Calculations on KLiH₂S₂ (P4̄m2) (at 8 GPa) with PBE0 yield a calculated bandgap of 4.26 eV.

With r2SCAN, we obtain for Y2Re4SiGeC2 (Amm2) (-1.2% biaxial strain in the (001) plane) a strain energy Es of 4.969 meV/atom and an average of the two in-plane principal stresses (tension taken as positive) of -4.060 GPa.

Calculations on NbPtSe₂Te₂ (P2/m) (at 1 GPa) with PBE+D3(BJ) yield a length of lattice vector a of 5.688 Å, a unit-cell edge length b of 3.668 Å, a unit-cell edge length c of 6.734 Å, a volumetric mass density of 8.293 g/cm3, a mean nearest-neighbour (NN) spacing of 2.629 Å and a distance from tellurium to the closest atom in its first coordination shell of 2.687 Å.

Calculations on Cu₂GaAlO₄ (P3̄m1) (on the lattice of Cu2InAlO4) with PBE yield a Hill shear modulus of 52.90 GPa, a Young's modulus (Voigt–Reuss–Hill average) of 133.5 GPa, a single-crystal elastic constant C11 of 143.2 GPa, a single-crystal elastic constant C12 of 49.20 GPa and a single-crystal elastic constant C13 of 43.30 GPa.

Calculations on W₂NbCN₂ (Pm) with r2SCAN yield a near-Fermi-level density of states (DOS, window half-width ≈ 0.4 eV) of 0.350 states/eV per atom.

With PBE, we obtain for SiZrSnS6 (P3m1) a volumetric mass density of 3.918 g/cm3, a mean nearest-neighbour (NN) spacing of 2.493 Å, a length of lattice vector a of 4.439 Å, a unit-cell edge length c of 10.69 Å and a mean Si-site bond distance (CN = 8) of 2.487 Å.

Calculations on YSc2Ga2N5 (R3m) with PET-OMat-S (machine-learned potential) yield a volume per atom of 11.4 A^3/atom.

With PBE, we obtain for Au₅Ag (P2/m) (-1.2% biaxial strain in the (001) plane) a near-Fermi-level density of states (DOS, window half-width ≈ 0.2 eV) of 0.282 states/eV per atom and an average of the two in-plane principal stresses (tension taken as positive) of -1.724 GPa.

With TPSS, we obtain for rock-salt LiBr (Fm3̄m) (at 5 GPa) a calculated min. direct gap of 6.022 eV. In experiments on LiBr (rock salt, Fm-3m) at ambient pressure, the band gap is 7.6 eV (mostly low-temperature values).

Calculations on W₂MoSi₆ (C222) (+4.5% uniaxial strain along [100]) with MACE-MPA-0 (machine-learned potential) yield a strain energy Es of 32.82 meV/atom and a tension-positive uniaxial stress of 16.02 GPa.

With r2SCAN+rVV10, we obtain for PbGeSe₃ (P3m1) (-3% biaxial strain in the (0001) plane) (remark: doubtful: it relaxed to a cell whose proportions differ from the given one's by over 8%) a calculated bandgap of 0.00 eV.

With PBE, we obtain for Cu₂NF (P4̄m2) (-0.8% biaxial strain in the (001) plane) a near-Fermi-level density of states (DOS, window half-width ≈ 0.2 eV) of 0.333 states/eV per atom, a Fermi velocity averaged over the Fermi surface of 3.419 10⁵ m/s, a strain energy Es of 0.812 meV/atom and an average of the two in-plane principal stresses (tension taken as positive) of -1.103 GPa.

Calculations on SnNbS₂Se₂ (P3m1) with r2SCAN+rVV10 yield a near-Fermi-level density of states (DOS, window half-width ≈ 0.2 eV) of 0.519 states/eV per atom.

Calculations on SnSi₂ (I4̄m2) with HSE06 yield a calculated min. direct gap of 0.929 eV.

With PBE+U, we obtain for Sr₅Mn₂BiO₁₀ (I4/mmm) a magnetic moment of 0.39 Bohr magnetons per atom.

Calculations on Li₂MgNb₂O₇ (I4/mmm) with PBE yield an E_form of -2.45 eV per atom.

With PBEsol, we obtain for Hg₄TeSe₃ (P4̄3m) (+2% biaxial strain in the (001) plane) a volume per atom of 30.6 A^3/atom.

Calculations on GaBP₂ (P4̄m2) with PBEsol (remark: without LO-TO splitting) yield a top zone-centre optical mode of 675 1/cm.

With SevenNet-l3i5 (machine-learned potential), we obtain for δ3-MoN (-1.2% biaxial strain in the (0001) plane) a strain energy Es of 4.090 meV/atom and an average of the two in-plane principal stresses (tension taken as positive) of -5.548 GPa.

Calculations on NiAs-type MnSb (no spin) with AM05 yield a near-Fermi-level density of states (DOS, window half-width ≈ 0.4 eV) of 1.143 states/eV per atom.

Calculations on CdPb₃Cu₂O₆ (P4mm) with HSE06 yield a magnetic moment of 0.07 Bohr magnetons per atom.

Calculations on YB₃O₆ (Ibam) (+2.4% biaxial strain in the (100) plane, other dimensions held) with r2SCAN yield a mean nearest-neighbour (NN) spacing of 1.488 Å, a distance from boron to the closest atom in its first coordination shell of 1.342 Å and a largest B–ligand distance in the first coordination shell of 1.473 Å.

With PBEsol, we obtain for IrCu₂Al₃ (P4/mmm) a frequency of the lowest Γ-point optical mode (negative values denote imaginary frequencies) of 100.6 1/cm.

Calculations on Co2ZrSi2 (I4/mmm) (-3% biaxial strain in the (110) plane) with PBE yield a lattice strain perpendicular to the (110) planes of 2.123 %.

With PBE, we obtain for NaCrS₂ (R3̄m) (on the lattice of NaCrSe2) a highest spin magnetic moment among all atomic sites of 3.027 μ_B. In experiments on unstrained NaCrS2 (O3-type layered, rhombohedral, R-3m), the ordered moment is 3 μB (for Cr, quoted experimental value).

Calculations on Cd7SSe2Te4 (Cm) with Stillinger-Weber (force field) yield a Hill shear modulus of 24.62 GPa, a Young's modulus (Voigt–Reuss–Hill average) of 63.02 GPa, a Poisson's ratio (Voigt–Reuss–Hill average) of 0.280, a longitudinal wave velocity of the polycrystalline aggregate of 3.743 km s⁻¹, a transverse wave speed cT in a polycrystalline solid of 2.070 km s⁻¹ and a Debye temperature from elastic constants of 219.3 K.

With r2SCAN+rVV10, we obtain for a sheet of VPtS₂Se₂ an E_vac − EF of 5.87 eV.

With r2SCAN, we obtain for Co₄ZnGe₃ (R3) (remark: doubtful: it includes the strain energy of another functional's geometry) an E_form of -0.07 eV per atom.

Calculations on PtAg₂ (Fm3̄m) with EAM (force field) yield a single-crystal elastic constant C11 of 55.82 GPa, a single-crystal elastic constant C12 of 89.45 GPa and a single-crystal elastic constant C44 of -41.68 GPa.

With PBEsol, we obtain for MgGeNP (P3m1) (+1% uniaxial strain along [11-20]) a volume per atom of 16.8 A^3/atom.

With PBEsol, we obtain for NbHf₂C₂N (P3m1) a volume per atom of 11.6 A^3/atom.

Calculations on Sn2HfZrO6 (P4/mmm) with PBEsol (remark: doubtful) yield a direction-averaged hole mass mh (harmonic mean) of 0.379 m₀.